compound	space group	case	theory	remark	result	experiment
Cu2FeGeSe4	Pmn21	-	GAM	not the ground state; doubtful: it includes the strain energy of another functional's geometry	formation energy -0.07 eV atom⁻¹	-
iron digermanide	P4/mmm	ferromagnetic (001) planes stacked antiferromagnetically	r2SCAN	-	computed electronic band gap 0.00 eV	FeGe2 (I4/mcm): band gap 0 eV (metallic, no gap)